With DFT-r2SCAN, we obtain for a (110) slab of AlCuPtZr (space group F-43m, No. 216) (film 4.5 angstroms in thickness) a surface formation energy of 1.68 J m⁻².
Calculations on the neutral point defect Zn(i) in ZnBe3S2Se2 (space group Cmm2, No. 35) (supercell of 32 atoms) with GW (G0W0 from HSE06) yield a calculated width of the largest electronic gap close to E_F of 2.364 eV and a calculated energy gap between occupied and unoccupied states of 2.364 eV.
Calculations on Zn6Cu5Pt (space group Immm, No. 71) with MACE-MPA-0 (machine-learned potential) yield a modulus of rigidity (Hill average) of 37.39 GPa, a Hill Young's modulus E_H of 101.6 GPa, a ν_VRH of 0.358, a longitudinal sound velocity v_l (polycrystalline) of 4.242 km/s, a speed of sound (shear waves, polycrystal) of 1.994 km/s and a Debye temperature (elastic) of 281.9 K.
With HISS, we obtain for a (100) slab of AgTbTe2 (space group P-421m, No. 113) (film 3.5 angstroms in thickness) (remark: not the ground state) an electron affinity χ of 3.93 eV.
With BEEF-vdW, we obtain for a neutral Al vacancy (4-fold site) in Sr2Zn4InAl3 (space group P-4m2) (30-atom cell, from the pure elements) (remark: doubtful: it includes the strain energy of another functional's geometry) an E_form of 1.01 eV.
In experiments on CuCN2 (Cmcm), the volume is 10.86 Å³/atom (diffraction). With r2SCAN+D3(BJ), we obtain for CuCN2 (space group Cmcm) an average volume per atom of 10.5 Å³/atom.
With HSE12s, we obtain for a sheet of ZrSn2SSe5 (space group Cm) (2 layers) a calculated electronic band gap of 1.06 eV.
With DFT-r2SCAN, we obtain for the point defect Ta(Hf) (6-fold site) in Hf3Ge2 (space group P4/mbm, No. 127) (4.17% Ta doping) a density of states N(E) averaged over approximately E_F ± 0.4 eV of 0.581 states/eV per atom.
With DFT-PBEsol, we obtain for Ga2Fe6B (space group P-62m, No. 189) a density of states N(E) averaged over approximately E_F ± 0.4 eV of 0.755 states/eV per atom, a degree of spin polarisation around E_F of -32.29 %, a maximum site-projected spin moment of 2.284 μ_B, a MCA energy (positive for easy-axis anisotropy) of -0.073 meV per atom, an E_MCA/V (easy axis positive) of -1.056 MJ/m³ and an orbital part of the moment on the most strongly magnetic element of 0.057 μ_B.
With PET-MAD-S 1.6+D3(BJ) (machine-learned potential), we obtain for Sn3S5Se (space group Cm, No. 8) a formation energy from the elements of -0.57 eV/atom.
Calculations on a (100) slab of CoLaSb2 (space group P4/nmm, No. 129) (film 6.5 angstroms in thickness) with DFT-r2SCAN yield a surface formation energy of 0.87 J m⁻².
Calculations on Ni5Pt3 (space group Cmmm, No. 65) with DFT-PBEsol yield a density of states N(E) averaged over approximately E_F ± 0.4 eV of 1.536 states/eV per atom, a degree of spin polarisation around E_F of -40.91 % and a maximum site-projected spin moment of 0.660 μ_B.
With DFT-HSE06, we obtain for CoNi3Al4 (space group Pmmm) a density of states N(E) averaged over approximately E_F ± 0.4 eV of 0.298 states/eV per atom.
Calculations on the neutral point defect Cs(Ag) in AgLuCs2Cl6 (space group Fm-3m, No. 225) (supercell of 40 atoms) with DD-r2SCANH yield a calculated width of the largest electronic gap close to E_F of 7.098 eV and a calculated energy gap between occupied and unoccupied states of 7.098 eV.
With MACE-MPA-0 (machine-learned potential), we obtain for Zn3Ni4Ge (space group I4/mmm, No. 139) a formation energy from the elements of -0.25 eV/atom.
Calculations on a (010) slab of Bi2Ti (space group Fddd, No. 70) (film 5.1 angstroms in thickness) with DFT-PBEsol yield a calculated electronic band gap of 0.00 eV.
Calculations on Fe3Ti2TaAs3 (space group Amm2, No. 38) with DFT-PBEsol yield a formation energy from the elements of -0.66 eV/atom.
Calculations on the point defect Na(Ba) in CoBaSO (space group P21/m, No. 11) (1 out of 8) with DFT-r2SCAN yield a substitution energy E_sub of 3.01 eV.
Calculations on Li3NaFr2P2 (space group Pm, No. 6) with PET-MAD-S 1.6 (machine-learned potential) yield a formation energy from the elements of -0.54 eV/atom.
Calculations on a (010) slab of RuNiLa2O6 (space group P21/c, No. 14) (film 11.3 angstroms in thickness) with DFT-r2SCAN yield an electron affinity χ of 4.09 eV.
With rMS-RPBEl, we obtain for RhV7 (space group I4/mmm, No. 139) a density of states N(E) averaged over approximately E_F ± 0.2 eV of 0.882 states/eV per atom.
With HISS, we obtain for a (110) slab of Al4GaFe5 (space group P4/mmm, No. 123) (film 8.1 angstroms in thickness) (remark: doubtful: it includes the strain energy of another functional's geometry) a surface formation energy of 0.44 J m⁻².
With HISS, we obtain for a (010) slab of Sr2PbO4-type SnCd2O4 (film 9.9 angstroms in thickness) (remark: doubtful: it includes the strain energy of another functional's geometry) a surface formation energy of 0.92 J m⁻².
Calculations on WOBr2I2 (space group C2/m) with optPBE-vdW yield a density of states N(E) averaged over approximately E_F ± 0.4 eV of 0.319 states/eV per atom.
Calculations on the neutral point defect V(I) in Mn2Cl2BrI (space group Cm, No. 8) (supercell of 24 atoms) with DD-RSH-CAM yield a net spin magnetic moment per cell of 1 μ_B and a maximum site-projected spin moment of 4.718 μ_B.
With DFT-HSE06, we obtain for a (010) slab of Co5FeZr6 (space group Cmmm, No. 65) (film 20.0 angstroms in thickness) a calculated electronic band gap of 0.00 eV.
Calculations on PtEr (space group Pnma, No. 62) with DFT-HSE06 yield a magnetic moment per atom of 1.55 μB/atom.
With DFT-HSE06, we obtain for the point defect Pb(Al) (site 1 of 2) in Al3Ga2N5 (space group I-4m2, No. 119) (1 out of 15) (remark: doubtful: it includes the strain energy of another functional's geometry) a substitution energy E_sub of 6.85 eV.
Calculations on the (100) surface of Fe2Ni5 (space group C2/m) (15.0 Å film) with DFT-PBEsol yield a ⟨d_NN⟩ of 2.420 Å, a film thickness measured between the outermost atomic centers of 14.01 Å and a minimum nearest-neighbour distance of 2.358 Å.
With DFT (LDA), we obtain for the (100) surface of USiSe (space group I4/mmm) (7.7 Å film) a calculated electronic band gap of 0.00 eV.
With r2SCAN+rVV10, we obtain for a two-dimensional (2D) nanosheet of AlSiTe (space group R-3m, No. 166) (2L) an electron affinity χ of 3.42 eV.
With DFT-r2SCAN, we obtain for Al2CuRh3 (space group P4/mmm, No. 123) a cell length a of 2.967 Å and a cell length c of 8.879 Å.